La2O2Te [P-3m1] | HSE | calculated least direct gap 2.14 eV | calculated band gap with spin-orbit coupling 1.73 eV | density 6.48 g/cm³ | energy above competing phases 108 meV/atom
ordered Sb2Te0.5Se2.5 [Pmn21, #31] | HSE | calculated least direct gap 1.20 eV | calculated band gap with spin-orbit coupling 0.96 eV
Na5Fe4(AsO4)5(SeO4) [I-4c2] | HSE | calculated least direct gap 3.75 eV | calculated band gap with spin-orbit coupling 3.75 eV
ZnBe3Te4 (zinc beryllium telluride) [I-42m, #121] | HSE06+D3 | calculated least direct gap 2.60 eV | calculated band gap with spin-orbit coupling 2.29 eV | density 5.51 g/cm³ | energy above competing phases 14 meV/atom
Na2SiO3 (sodium metasilicate) [Cmc21, #36] | HSE | calculated least direct gap 6.06 eV
BaTm2Te4 (barium thulium telluride) [Pnma, #62] | HSE (remark: 4f levels left out) | calculated least direct gap 1.34 eV | calculated band gap with spin-orbit coupling 1.11 eV
Li2H4TeO6 [C2/c, #15] | HSE | calculated least direct gap 5.14 eV
WO3 [Pbcn] | HSEsol | calculated least direct gap 2.74 eV | density 7.17 g/cm³; vs experimental value: density = 7.16 g/cm³ (rhombic); WO3 (P21/c): smallest direct gap = 3.5 eV (direct optical gap, photoelectrochemical)
LiSbO2 [C2/c, #15] | HSE | calculated least direct gap 3.67 eV | calculated band gap with spin-orbit coupling 3.58 eV
Sc2O3 (scandium oxide) [Pnma, #62], NM calculation | r²SCAN | calculated least direct gap 4.87 eV; vs experimental value: Sc2O3 (cubic, Ia-3): band gap = 6.0 eV
Ba2P2S6 (barium hexathiohypodiphosphate) [P-1, #2] | HSE | calculated least direct gap 3.85 eV; vs experimental value: Ba2P2S6 (P21/c): band gap = 4.3 eV (powder, 295 K, UV-vis diffuse reflectance)
Li3GeBO5 [Pna21] | B3LYP | calculated least direct gap 6.97 eV | calculated band gap with spin-orbit coupling 6.92 eV | density 3.35 g/cm³
TlBa2ReO6 (thallium barium rhenium oxide) [R-3, #148] | HSE | calculated least direct gap 2.29 eV
In6S7 (hexaindium heptasulfide) [P21/m, #11] | HSE | calculated least direct gap 0.92 eV | calculated band gap with spin-orbit coupling 0.92 eV | density 4.96 g/cm³ | energy above competing phases 39 meV/atom; vs experimental value: band gap = 0.75 eV (intrinsic dark conductivity), band gap = 0.64 eV (single crystal, electrical conductivity and Hall coefficient against temperature)
RaHfS3 (radium hafnium sulfide) [I4/mcm, #140] | HSE | calculated least direct gap 1.85 eV
ScAs2I9 [P1] | HSE | calculated least direct gap 2.80 eV